{"compound": "AlB2-type BaGa2", "space_group": "P6/mmm", "method": "r2SCAN", "lattice parameter a [Å]": 4.411, "cell parameter along the c axis [Å]": 5.137, "experimental value": "a = 4.432, c = 5.064 Å (AlB2 type)"}
{"compound": "CoSeS", "space_group": "P3m1", "system": "two-dimensional (2D) nanosheet, 2L", "method": "HSE06", "electronic DOS in a window of about ±0.2 eV centered on the Fermi energy [states/eV per atom]": 0.369}
{"compound": "Zr-Ga-Al compound ZrGaAl2", "space_group": "P4/mmm", "system": "Zr_{i} (q = 0), 32-atom supercell, referenced to the pure elements", "method": "PBEsol", "remark": "doubtful", "formation enthalpy [eV]": 2.54}
{"compound": "La-Pd compound La3Pd", "space_group": "Cmcm", "system": "(110) surface, film 3.7 angstroms in thickness", "method": "r2SCAN", "⟨dNN⟩ [Å]": 3.078, "extent of the slab's atomic coordinates along the surface normal [Å]": 3.198, "minimum nearest-neighbour distance [Å]": 3.018}
{"compound": "Y3SbO7", "space_group": "Cmcm", "system": "Ir_{Sb}, 1 out of 4", "method": "r²SCAN+D3(BJ)", "computed widest gap in the density of states around EF [eV]": 2.220, "computed gap between the highest occupied and lowest unoccupied levels [eV]": 0.579}
{"compound": "Sc-Rh-Ga compound Sc4Rh2Ga", "space_group": "R-3m", "system": "Zn_{Ga}, 1 out of 4", "method": "r2SCAN", "substitution energy [eV]": 0.62}
{"compound": "SbSe2", "space_group": "P-3m1", "system": "two-dimensional (2D) nanosheet, 2L", "method": "vdW-DF2", "electronic DOS in a window of about ±0.2 eV centered on the Fermi energy [states/eV per atom]": 0.781}
{"compound": "Mn3FeCoPd2Ni", "space_group": "C2/m", "method": "HISS", "electronic DOS in a window of about ±0.4 eV centered on the Fermi energy [states/eV per atom]": 0.181, "spin polarization around the Fermi energy [%]": 32.84, "maximum spin magnetic moment on a single atom [μ_B]": 4.222}
{"compound": "AlSbSe4", "space_group": "C2/m", "system": "Vac_{Sb} (q = 0), 36 atoms per supercell", "method": "HSE06+D3(BJ)", "electronic DOS in a window of about ±0.4 eV centered on the Fermi energy [states/eV per atom]": 0.152}
{"compound": "TeI4", "space_group": "P-1", "method": "rVV10", "lattice parameter a [Å]": 7.126, "unit-cell edge length b [Å]": 7.252, "cell parameter along the c axis [Å]": 8.473}
{"compound": "Pb7STe6", "space_group": "P-1", "system": "Na_{Pb} (site 4 of 4), 1 out of 14", "method": "r2SCAN", "substitution energy [eV]": -0.52}
{"compound": "Ba2Sr8Mg", "space_group": "C2/m", "method": "HSE12s", "electronic DOS in a window of about ±0.4 eV centered on the Fermi energy [states/eV per atom]": 1.259}
{"compound": "Ga3Al3SbP2As3", "space_group": "Cm", "method": "GW (G₀W₀@r²SCAN)", "computed bandgap energy [eV]": 1.82}
{"compound": "β-MgMoO4", "system": "Pb_{Mo} (site 1 of 2), 1 out of 4", "method": "DSH", "remark": "doubtful", "computed widest gap in the density of states around EF [eV]": 5.753, "experimental value": "undoped MgMoO4 (C2/m): band gap = 4.97 eV (single crystal, optical absorption edge)"}
{"compound": "Ni-Ag compound NiAg8", "space_group": "I4/mmm", "method": "PBEsol", "K0 [GPa]": 127}
{"compound": "Cd6Zn2Se5Te3", "space_group": "P3m1", "system": "Sb substituting for Se (site 2 of 5), 1 in 15", "method": "AM05", "remark": "doubtful", "net magnetic moment of the simulation cell (spin only) [μ_B]": 0.369, "maximum spin magnetic moment on a single atom [μ_B]": 0.105}
{"compound": "Ti2CoAl", "space_group": "Cm", "system": "Ta substituting for Ti (3-fold site), 1 in 18", "method": "MS-PBEl", "remark": "doubtful: it includes the strain energy of another functional's geometry", "substitution energy [eV]": 0.22}
{"compound": "ordered Hg0.25Zn0.75Se", "space_group": "P3m1", "system": "(11-20) surface, film 8.1 angstroms in thickness", "method": "N12", "remark": "doubtful: it includes the strain energy of another functional's geometry", "γ_surf [J/m^2]": 0.14}
{"compound": "La6AsP2Se3", "space_group": "C2/m", "method": "BEEF-vdW", "electronic DOS in a window of about ±0.4 eV centered on the Fermi energy [states/eV per atom]": 0.471}
{"compound": "Eu-Hg compound EuHg3", "space_group": "P6_3/mmc", "method": "MGGAC", "remark": "not the ground state", "net spin moment [μ_B/atom]": 1.83}
{"compound": "RbCdSbBr3Cl3", "space_group": "P1", "method": "r2SCAN", "V/N [A^3/atom]": 35.1}
{"compound": "Mn", "space_group": "Cmcm", "system": "(010) surface, film 13.7 angstroms in thickness", "method": "optB88-vdW", "workfunction [eV]": 5.07, "experimental value": "Mn (I-43m): work function = 4.14 eV (contact potential)"}
{"compound": "LaPd2GeSb", "space_group": "P4/nmm", "method": "PET-OMat-S (machine-learned potential)", "arithmetic mean of the Voigt and Reuss shear moduli [GPa]": 29.89, "Hill-averaged Young's modulus [GPa]": 81.34, "elastic modulus C11 [GPa]": 136.8, "elastic modulus C12 [GPa]": 65.06, "elastic modulus C13 [GPa]": 82.76, "elastic modulus C33 [GPa]": 143.4}
{"compound": "molybdenum phosphide MoP2", "space_group": "Cmc2_1", "system": "Pt_{Mo}, 1 out of 12", "method": "PBEsol", "substitution energy [eV]": 2.22}
{"compound": "hafnium zirconium niobium nitride HfZr3NbN5", "space_group": "I4mm", "system": "(110) surface, film 4.5 angstroms in thickness", "method": "HSE06", "workfunction [eV]": 2.50}
{"compound": "Pd2AsSe", "space_group": "P2_1/c", "system": "Se_{i} (q = 0), 32 atoms per supercell", "method": "v2-sregTM", "electronic DOS in a window of about ±0.4 eV centered on the Fermi energy [states/eV per atom]": 0.463}
{"compound": "CoPSe", "space_group": "Pca2_1", "method": "MACE-MPA-0 (machine-learned potential)", "lowest ω_opt(Γ) (< 0 if imaginary) [cm-1]": 147.9}
{"compound": "RbIrPoO6", "space_group": "P312", "system": "Li_{i} (q = 0), 27 atoms per supercell", "method": "r2SCAN", "net magnetic moment of the simulation cell (spin only) [μ_B]": 5, "maximum spin magnetic moment on a single atom [μ_B]": 0.847}
{"compound": "Mn3Al9Si", "space_group": "P63/mmc", "system": "Cr substituting for Mn, 1 in 6", "method": "r²SCAN+rVV10", "substitution energy [eV]": 0.54}
{"compound": "RaB2SnO6", "space_group": "R-3", "system": "P_{O}, 1 out of 18", "method": "HSE06", "lattice parameter a [Å]": 5.117, "cell parameter along the c axis [Å]": 18.52, "average distance from the dopant site to its nearest neighbor [Å]": 1.908, "relative change in volume per atom [%]": 4.900}
{"compound": "Mg-Sc-Zr compound MgScZr", "space_group": "P4/nmm", "system": "(100) surface, film 8.0 angstroms in thickness", "method": "r2SCAN", "γ_surf [J/m^2]": 1.42}
{"compound": "alpha-CaF2", "system": "(311) surface, film 4.9 angstroms in thickness", "method": "HSEsol", "computed minimum vertical band gap [eV]": 7.098, "experimental value": "bulk CaF2 (Fm-3m): smallest direct gap = 12.1 eV (far-UV reflectance)"}